According to vdW-DF-cx, ZnGeN<sub>2</sub> (zinc germanium nitride) in R3m has a lowest zone-center optical phonon frequency (negative if imaginary) of 122.5 cm⁻¹. According to PET-MAD-S 1.6 (machine-learned potential), NbP (niobium phosphide) in I4<sub>1</sub>md (+1.5% (100) biaxial strain) (remark: without LO-TO splitting) has a highest Γ-point phonon frequency of 351 cm⁻¹. Experiment gives unstrained NbP (I41md) a highest zone-centre phonon of 391 cm⁻¹ (single crystal, Raman at room temperature).